## cubic perovskite cesium trichlorostannate
r2SCAN results
atomic volume: 34.5 Å3/atom
measured: volume 33.35 Å³/atom (diffraction)

## AgBiCr4O14 (I4)
r2SCAN results
E_form: -1.60 eV/atom

## AgAuSe (Cmcm)
r2SCAN+rVV10 results
E_form: -0.06 eV/atom

## AsO2F (C2/m)
r2SCAN results
E_form: -1.40 eV/atom

## Cs3TlTeS (P-1)
PBE results
net spin moment: 0.00 μB/atom

## CaSi2O2(OH)6 (P1)
r2SCAN+rVV10 results
mass density: 2.45 g/cm³
energy relative to the most stable decomposition products: 61 meV per atom
atomisation energy per atom: 4.89 eV/atom

## RbSnI3 (Pnma)
r2SCAN results
shear modulus of elasticity: 7 GPa
elastic modulus: 18 GPa

## Ba2InSbO6 (Fm-3m)
an optimally tuned hybrid with spin-orbit coupling results
calculated energy gap: 3.38 eV

## Li6CuFe2O10 (P-1)
r2SCAN+U results
remark: the magnetic order is undecided
maximum on-site magnetic moment: 2.54 Bohr magnetons
net magnetization: 0.49 T
magnitude of the spin polarisation of the Fermi-level density of states: 100 %
FM stabilisation energy against the most favourable competing order: 2 meV per magnetic atom

## LaSbSe (P4/nmm)
r2SCAN+rVV10 results
net spin moment: 0.00 μB/atom

## Li4Fe2Zr2O9 (Cmmm), compare: mixture
PBEsol results
V_PBEsol: 10.81 Å3/atom
E_f (PBEsol): -2.329 eV/atom
largest atomic magnetic moment calculated with the PBEsol functional: 3.51 Bohr magnetons

## RbCu2F6 (I41/amd)
r2SCAN+rVV10 results
net spin moment: 0.00 μB/atom